Simulation summary

[r2SCAN+SOC] ZrZn2 (Fd-3m), at the lattice parameters of TaZn2: density of states at the Fermi level = 1.279 states/eV per atom
[GLLB-SC] ordered Mg0.5Zn0.5O (P4/mmm), +1.5% uniaxial deformation along [110]: theoretical band gap = 3.17 eV [measured: Mg0.5Zn0.5O (alloy, P63mc): band gap = 4.5 eV (film)]
[MACE-MPA-0 (machine-learned potential)] ordered Hf0.5Ti0.5C (P4/mmm): energy of formation = -0.89 eV per atom
[LAK] Hf2TiC3 (Immm) (remark: doubtful: it includes the strain energy of another functional's geometry): energy of formation = -0.98 eV per atom
[HSE06 hybrid DFT] BaSrFeBiO6 (F-43m), external pressure of 8 GPa (remark: not the ground state): theoretical band gap = 0.00 eV
[PET-OMat-S (machine-learned potential)] HfWVC2 (R3m): bulk modulus = 233 GPa
[PW91] Sc2InGaS6 (P-3m1): hole mass (harmonic mean over directions) = 0.164 m_e
[DFT (PBEsol)] rutile GeO2 (P42/mnm), -1.5% uniaxial strain along [001] (remark: without LO-TO splitting): top optical phonon = 821 cm⁻¹ [measured: unstrained GeO2 (rutile, P42/mnm): highest zone-centre phonon = 870 cm⁻¹ (single crystal, nonpolarized backscattering Raman)]
[LAK] Co2Pt3Si10 (I4/mmm), at 6 GPa: density of states within about 0.4 eV of the Fermi level = 0.151 states/eV per atom
[DFT (PBEsol)] Fe2Co3Ag3 (P4mm): energy of formation = 0.25 eV per atom
[SCAN] GaScN2 (P3m1): volume = 12.9 Å³ per atom
[DFT (PBEsol)] WTi3O8 (C222): lattice constant a = 5.441 Å, lattice constant b = 9.463 Å, lattice constant c = 5.443 Å, density = 5.397 g/cm³, mean distance to the nearest neighbour = 1.939 Å, shortest distance from O to its first shell of neighbours = 1.917 Å
[DFT (PBEsol)] Co6TiSiGe5 (P6mm), -0.75% uniaxial deformation along [0001]: mean transverse strain = 0.221 %
[PBE+D3(BJ)] ordered In0.5Ga0.5S (R3m): theoretical band gap = 0.96 eV
[r2SCAN meta-GGA] SrSeS (Cc) (remark: without LO-TO splitting): top optical phonon = 348 cm⁻¹
[DFT (PBEsol)] GeBi2S2Te2, atomically thin sheet, isotropic in-plane strain of +0.5%: energy relative to the unstrained cell = 0.401 meV/atom, mean in-plane stress, positive in tension = 0.609 N/m
[MACE-MPA-0 (machine-learned potential)] In2AlSb3 (I-4m2): elastic constant C44 = 26.82 GPa, Poisson's ratio (Hill average) = 0.308, Vickers hardness (empirical estimate) = 2.894 GPa, longitudinal speed of sound in a polycrystal = 3.687 km/s, transverse speed of sound in a polycrystal = 1.941 km/s, elastic Debye temperature = 199.8 K
[PBE+D3(BJ)] Bi2Se3 (C2/c): shortest distance from Bi to another atom = 2.794 Å
[DFT (PBE)] Cu12Sn3Sb (Pmm2), +1.5% (001) biaxial strain: density of states within about 0.4 eV of the Fermi level = 0.254 states/eV per atom, mean in-plane stress, positive in tension = 1.476 GPa
[DFT (PBE)] Sr4Bi3 (I-43d), -1.2% uniaxial deformation along [111]: energy relative to the unstrained cell = 0.434 meV/atom, uniaxial stress, positive in tension = -0.327 GPa
[DFT (PBEsol)] cubic K2AgSbCl6 (remark: without LO-TO splitting): top optical phonon = 283 cm⁻¹
[PET-OMat-S (machine-learned potential)] Sn3N4 (I-43d) (remark: without LO-TO splitting): top optical phonon = 681 cm⁻¹
[DFT (PBE)] SrCaPt3O8 (R3m), -1.6% uniaxial deformation along [11-20]: mean transverse strain = 0.561 %
[r2SCAN+D3(BJ)] ordered CdI1.5Cl0.5 (R-3m) (remark: doubtful: it includes the strain energy of another functional's geometry): energy of formation = -1.04 eV per atom
[DFT-LDA] Ruddlesden–Popper Li2SrNb2O7 (I4/mmm), +1% uniaxial deformation along [001]: hole mass (harmonic mean over directions) = 1.691 m_e
[rVV10] W7Ru (P-4m2): energy of formation = 0.15 eV per atom
[DFT (PBEsol)] HfGeSi2O8 (I-4m2), at the lattice parameters of HfZrSi2O8: mean electron mass = 0.34 electron masses
[DFT-LDA] 3C-SiC (F-43m), external pressure of 10 GPa: theoretical band gap = 1.32 eV [measured: SiC (3C, F-43m) at ambient pressure: band gap = 2.36 eV (298 K)]
[MS2] VTaGe2 (Pmm2): density of states within about 0.2 eV of the Fermi level = 0.508 states/eV per atom, mean Fermi velocity = 4.617 10⁵ m/s
[DFT (PBEsol)] ordered Sc0.75In0.25N (I4/mmm), (001) biaxial strain, ε_∥ = +2%, ε_⊥ = 0: mean distance to the nearest neighbour = 2.238 Å, shortest distance from N to its first shell of neighbours = 2.181 Å, longest distance from N to its first shell of neighbours = 2.347 Å
[PBEsol+D3] zinc blende SnC: volume = 15.7 Å³ per atom
[r2SCAN meta-GGA] Pd2CuIn (P-6m2), external pressure of 4 GPa: lattice constant a = 2.916 Å, lattice constant c = 16.88 Å, density = 10.45 g/cm³, mean distance to the nearest neighbour = 2.646 Å, mean distance from the In site to its 12 nearest neighbours = 2.818 Å